Within HSE06 hybrid DFT, InSiS in R-3m is found to have a calculated Eg^dir of 1.61 eV.
Cu2ZnSnS4 in Pmn21 was studied in HSE06 hybrid DFT, where its calculated Eg^dir equals 1.34 eV, its calculated band gap in the presence of spin-orbit coupling equals 1.34 eV, its ρ_calc equals 4.51 g/cc and its energy above the lowest-energy combination of other phases equals 7 meV/atom. As measured, Cu2ZnSnS4 (I-4) has a density of 4.404 g/cm³ (single crystal).
Within HSE06 hybrid DFT, half-Heusler ScNiSb in F-43m is found to have a calculated Eg^dir of 1.55 eV and a calculated band gap in the presence of spin-orbit coupling of 0.35 eV. Experiment gives it a band gap of 0.38 eV (Arrhenius fit of resistivity).
silica in I-43m was studied in HSE06 hybrid DFT, where its calculated Eg^dir equals 7.67 eV. As measured, SiO2 (P42/mnm) has an optical gap of 8.75 eV (single crystal, 290 K, optical absorption threshold).
Within HSE06 hybrid DFT, InGa4Sb5 in I-4 is found to have a calculated Eg^dir of 0.62 eV, a calculated band gap in the presence of spin-orbit coupling of 0.37 eV, a ρ_calc of 5.54 g/cc and an energy above the lowest-energy combination of other phases of 7 meV/atom.
Sc2Te2Se in Imm2 was studied in r2SCAN+rVV10, where its calculated Eg^dir equals 1.13 eV.
Li4SrCu3F12 in Im-3 was studied in HSE06 hybrid DFT, where its calculated Eg^dir equals 5.74 eV.
BaSrLaAlO5 in Pbcm was studied in HSE06 hybrid DFT, where its calculated Eg^dir equals 5.49 eV, its ρ_calc equals 5.81 g/cc and its energy above the lowest-energy combination of other phases equals -10 meV/atom.
Ca2Gd3Bi3TeO13 in C2/m was studied in HSE06 hybrid DFT, where its calculated Eg^dir equals 2.29 eV.
Within HSE06 hybrid DFT, P4S3I2 in Pnma is found to have a calculated Eg^dir of 2.45 eV.
Within HSE06 hybrid DFT, Hg2Ta2O7 in Imma is found to have a calculated Eg^dir of 2.02 eV, a calculated band gap in the presence of spin-orbit coupling of 1.99 eV, a ρ_calc of 10.11 g/cc and an energy above the lowest-energy combination of other phases of 38 meV/atom. In experiments on Hg2Ta2O7 (Fd-3m), the band gap is 1.8 eV (n-type electrode).
Within r2SCAN+rVV10, GaOF in Pna2_1 (treated as non-magnetic) is found to have a calculated Eg^dir of 3.37 eV.